Task: estimate the r2SCAN result for La2MgO4 [Cmce].
Answer: volume 13.7 Å³/atom

Task: estimate the r2SCAN result for Fe₂Co₃NiGaSi [R3m].
Answer: volume 11.4 Å³/atom

Q: What does r2SCAN give for Ti₃Pt₃GaGeSi [Cm]?
A: The volume is 17.4 Å³/atom.

Q: What does r2SCAN give for cubic perovskite potassium tantalum oxide?
A: The volume is 12.7 Å³/atom.
Experiment gives it a volume of 12.69 Å³/atom (298 K, diffraction).